Computed values

DFT-r2SCAN predicts that Ba3N3V (space group Cmcm, #63) (at the lattice parameters of Sr3VN3) has a mean distance to the nearest neighbour of 2.167 Å and a mean distance from the Ba site to its 5 nearest neighbours of 2.760 Å.
DFT-HSE06 gives Pb2Se3 (space group C2/c) (on the lattice of Pb2Te3) a calculated smallest direct gap of 1.228 eV.
DFT-r2SCAN predicts that Mg2LuSbO6 (space group R3) has a hole mass (harmonic mean over directions) of 2.831 m_e, a shear modulus (Hill average) of 91.95 GPa, a Young's modulus (Hill average) of 232.2 GPa, an elastic constant C11 of 295.4 GPa and an elastic constant C12 of 116.3 GPa.
DFT-r2SCAN predicts that strontium peroxide (SrO2) (space group Pa-3, #205) has a formation energy of -2.0 eV/atom. In experiments on SrO2 (I4/mmm), the formation enthalpy is -153.6 kcal/mol (298 K).
B1WC gives As2BaGe2 (space group P42mc, #105) (+4.5% shear deformation between [001] and [100]) a calculated band gap of 0.8 eV.
DFT-r2SCAN gives InPt2Y2 (space group P4/mbm, #127) (biaxial ε_∥ = +3%, (001) plane) a strain normal to the (001) plane of -2.724 %.
DFT-r2SCAN gives Ir6NiRu (space group Cmmm, #65) (biaxial ε_∥ = +1.2%, (001) plane) a calculated band gap of 0.0 eV.
OFR2 predicts that HfRh3Zr2 (space group Immm, #71) (biaxial ε_∥ = -0.5%, (001) plane) has a density of states within about 0.2 eV of the Fermi level of 0.432 states/eV per atom, an energy relative to the unstrained cell of 0.869 meV/atom and a mean in-plane stress, positive in tension of -1.490 GPa.
vdW-DF-cx predicts that AlNaS4Si (space group I-4, #82) has a calculated smallest direct gap of 3.993 eV.
DFT-PBEsol gives LaNiRhSbSn (space group P4/nmm, #129) (biaxial ε_∥ = -2%, (100) plane) a density of states within about 0.2 eV of the Fermi level of 0.618 states/eV per atom, an energy relative to the unstrained cell of 11.05 meV/atom and a mean in-plane stress, positive in tension of -4.506 GPa.
DFT (LDA) gives C34H24Te2 (space group C2/c, #15) a calculated smallest direct gap of 0.506 eV.
DFT-r2SCAN predicts that Cu3Ga8Ir (space group Pm-3m, #221) has a bulk modulus of 103 GPa.
evGW0@r²SCAN predicts that Mg3Al2P4 (space group C2/c) (at 6 GPa) has a calculated band gap of 2.0 eV.
DFT (LDA) gives AuCuIn2Pb4 (space group P3m1, #156) (at the lattice parameters of AuCuIn2Sn4) a calculated band gap of 0.0 eV.
HISS predicts that C2H9N5S7 (space group P-1, #2) has a calculated smallest direct gap of 2.003 eV.
rMS-RPBEl gives Ba4Mg3Al (space group P4/mmm) a formation energy of 0.0 eV/atom.
rev-vdW-DF2 predicts that Zr2TiS3Se3 (space group R3) has a formation energy of -1.5 eV/atom.
revM11 gives Ag2Se3Sn (space group Cmc21, #36) a calculated smallest direct gap of 4.703 eV.
HSE06+BSE predicts that bismuth fluoride (BiF3) (space group P63/mmc, #194) (at 7.5 gigapascals) has a binding energy of the lowest direct exciton of 0.787 eV, an energy of the lowest bright exciton of 6.221 eV, an onset of strong absorption (10 per μm) of 5.994 eV, a reflectance at 589 nm of 12.33 % and a refractive index at 589 nm of 2.082. Experimentally, BiF3 (cubic, Fm-3m) at ambient pressure has a refractive index of 1.74 (at 589 nm).
DFT (LDA) predicts that MoTlCl6 (space group Fm-3m) has a density of states within about 0.2 eV of the Fermi level of 0.979 states/eV per atom, a spin polarisation near the Fermi level of 95.80 % and a largest spin moment on one atom of 0.736 μB.
DFT-PBEsol gives AgAl3InRu2 (space group Amm2, #38) a density of states within about 0.4 eV of the Fermi level of 0.426 states/eV per atom.
DFT-r2SCAN predicts that BiISr2 (space group R-3m, #166) has a volume of 41 Å³/atom.
DFT-HSE06 gives a 2D slab of GaGeSbTe4 (remark: doubtful) an ionization energy of 4.8 eV.
DFT-PBEsol gives Nb4GaS8 (space group F-43m) a volume of 19 Å³/atom. In experiments on Nb4GaS8 (F-43m), the volume is 19.14 Å³/atom (293 K, diffraction).